Within GGA-PBEsol, rhombohedral La₂MnFeO₆ (R-3) is found to have a volume of 11.4 Å³ per atom.

rhombohedral B₇NP₆ (R3) was studied in GGA-PBEsol, where its volume equals 10.6 Å³ per atom.

cubic MgTaF₆ (Fm-3m) was studied in r2SCAN+rVV10, where its volume equals 15.3 Å³ per atom.

orthorhombic ReNi₂ (Cmcm) was studied in HISS, where its volume equals 11.5 Å³ per atom.

orthorhombic InAl₃Sb₄ (Pmm2) (-0.8% uniaxial deformation along [100]) was studied in DFT-LDA, where its volume equals 29.8 Å³ per atom.

Within PET-MAD-S 1.6 (machine-learned potential), cubic BaSr₃O₄ (Pm-3m) (at 4 GPa) is found to have a volume of 17.5 Å³ per atom.

Within GGA-PBEsol, orthorhombic Cs₂K₂Na₃LiTe₄ (Fmm2) is found to have a volume of 35.8 Å³ per atom.

Within MACE-MPA-0 (machine-learned potential), orthorhombic TaRuN₂ (Pmma) is found to have a volume of 10.2 Å³ per atom.

Within HSE, tetragonal Sb₃O₄Br (P4/mmm) is found to have a volume of 16.5 Å³ per atom.

tetragonal TiMoRu₃Co₃ (P4mm) was studied in rVV10, where its volume equals 13.2 Å³ per atom.

Y4Ti4SiGe3 (I4mm) was studied in r²SCAN, where its volume equals 20.9 Å³ per atom.

Within DFT-LDA, monoclinic Mg₂Ni (C2/m) is found to have a volume of 15.7 Å³ per atom. In the lab, Mg2Ni (P6222) shows a volume of 17.25 Å³/atom (diffraction).

Within r²SCAN, orthorhombic VPt₅ (Cmmm) is found to have a volume of 14.9 Å³ per atom.

Within r²SCAN, trigonal Ga₄In₂PSb₅ (P3m1) (-2.4% biaxial strain parallel to (11-20)) is found to have a volume of 28.5 Å³ per atom.

Within HSE, cubic Ba₄Zr₃PbO₁₂ (Im-3m) (+1.6% uniaxial deformation along [111]) is found to have a volume of 15.0 Å³ per atom.

LaBi2 (Pnma) was studied in GGA-PBEsol, where its volume equals 30.8 Å³ per atom.

Within DFT-LDA, trigonal ZrSiC₂ (P3m1) (at 7.5 GPa) is found to have a volume of 12.3 Å³ per atom.

Within r²SCAN, CrFeCoSi (F-43m) (remark: doubtful) is found to have a volume of 11.3 Å³ per atom.

orthorhombic BaSrSi₄ (C222₁) was studied in PET-OMAD-S (machine-learned potential), where its volume equals 23.8 Å³ per atom.

orthorhombic Mg₂GaSbN₄ (Pmn2₁) was studied in GGA-PBEsol, where its volume equals 12.9 Å³ per atom.

Within HSE06+D3(BJ), orthorhombic InGaO₃ (Cmc2₁) (+0.75% uniaxial deformation along [100]) is found to have a volume of 12.2 Å³ per atom. Experiment gives unstrained InGaO3 (P63/mmc) a volume of 11.42 Å³/atom (diffraction).

hexagonal W₂N (ditungsten nitride) (P6₃/mmc) (+0.8% biaxial strain parallel to (0001)) was studied in BLYP, where its volume equals 12.9 Å³ per atom.

monoclinic InGa₆As₄Sb₃ (Cm) was studied in GGA-PBEsol, where its volume equals 25.8 Å³ per atom.

Within PET-MAD-S 1.6 (machine-learned potential), trigonal Nb₂W₂CN₃ (P3m1) is found to have a volume of 10.6 Å³ per atom.